compound & space group & system & experiment & theory & volume [Å³/atom] \\
\hline
rhombohedral Ca$_4$PNCl$_2$ & R$\bar{3}$m, No. 166 & - & - & r2SCAN+rVV10 & 21.7 \\
vacancy-ordered double perovskite cesium chloroplatinate & - & - & volume 29.41 Å³/atom (diffraction) & HSEsol & 29.9 \\
trigonal SrZnSbH & P3m1, No. 156 & - & - & r2SCAN meta-GGA & 21.4 \\
monoclinic KNbWO$_6$ & Cc, No. 9 & - & - & r2SCAN+rVV10 & 15.6 \\
tetragonal Tl$_2$AcInTe$_4$ & I$\bar{4}$2m, No. 121 & - & - & r2SCAN+rVV10 & 33.4 \\
orthorhombic aluminium phosphate & Cmcm, No. 63 & - & AlPO4 (P3121): volume 12.89 Å³/atom (diffraction) & PBE0 & 9.7 \\
orthorhombic K$_6$PdPt$_2$ & Immm, No. 71 & spin-paired calculation & - & DFT (PBE) & 38.5 \\
NaZn4Sb3 & P63/mmc & - & volume 24.94 Å³/atom (295 K, diffraction) & r2SCAN+rVV10 & 24.4 \\
orthorhombic Ca$_6$PtHg$_3$ & Immm, No. 71 & - & - & r2SCAN meta-GGA & 28.7 \\
tetragonal ThNiAs$_2$ & P4/nmm, No. 129 & - & - & r2SCAN meta-GGA & 19.5 \\
sphalerite-type cadmium selenide & - & spin-paired calculation & CdSe (P63mc): volume 28.05 Å³/atom (diffraction) & r2SCAN+rVV10 & 28.4 \\
Ta3PdH3 & P4/mmm & - & - & DFT (PBE) & 10.7 \\
tetragonal BaPdO$_2$ & P4/mmm, No. 123 & - & - & r2SCAN meta-GGA & 15.9 \\
CdZn2V6O12 & I-4 & - & - & r2SCAN+U & 11.0 \\
CsAgCl3 & I4/mmm & - & volume 28.23 Å³/atom (diffraction) & DFT (PBE) & 30.2 \\
monoclinic lithium orthogermanate & Pc, No. 7 & - & Li4GeO4 (Cmcm): volume 9.60 Å³/atom (diffraction) & r2SCAN meta-GGA & 8.3 \\
NiAs-type magnesium polonide & - & - & - & r2SCAN+rVV10 & 28.5 \\
Cu2CrO5 & C2/c & - & - & r2SCAN meta-GGA & 11.4 \\
cubic Pb$_2$YSbO$_6$ & Fm$\bar{3}$m, No. 225 & - & Pb2YSbO6 (C2/c): volume 14.33 Å³/atom (300 K, diffraction) & r2SCAN meta-GGA & 14.5 \\
Bi4O5S & Pmn21 & - & - & r2SCAN+rVV10 & 17.2 \\
RbIO4 & I41/amd & - & RbIO4 (I41/a): volume 19.04 Å³/atom (diffraction) & r2SCAN meta-GGA & 22.0 \\
breithauptite (nickel antimonide) & P6$_3$/mmc, No. 194 & - & volume 17.28 Å³/atom (diffraction) & r2SCAN meta-GGA & 17.1 \\
NaBaP & F-43m & - & NaBaP (P-62m): volume 28.37 Å³/atom (diffraction) & r2SCAN+rVV10 & 32.4 \\
monoclinic Ag$_2$HfS$_3$ & C2/c, No. 15 & - & Ag2HfS3 (Cmce): volume 20.21 Å³/atom (diffraction) & r2SCAN meta-GGA & 19.9 \\
monoclinic Cs$_2$TlGdO$_4$ & P2$_1$, No. 4 & - & - & r2SCAN meta-GGA & 23.0 \\
orthorhombic TlPb$_2$SbTe$_4$ & Cmmm, No. 65 & - & - & r2SCAN meta-GGA & 34.5 \\
tetragonal VMnNi$_2$As$_2$ & P$\bar{4}$m2, No. 115 & - & - & r2SCAN meta-GGA & 14.7 \\
rhombohedral Li$_5$Sn$_2$ & R$\bar{3}$m, No. 166 & - & volume 18.37 Å³/atom (diffraction) & DFT (PBE) & 18.1 \\
triclinic NaMnSbO$_3$ & P$\bar{1}$, No. 2 & - & - & r2SCAN+U & 15.3 \\
chlorargyrite (silver chloride) & - & - & volume 21.33 Å³/atom (diffraction) & r2SCAN meta-GGA & 21.3 \\
SrLa4ON4 & Immm & - & - & HSE06 hybrid DFT & 18.4 \\
chalcopyrite BeSiAs$_2$ & - & - & - & HSE06 hybrid DFT & 18.9 \\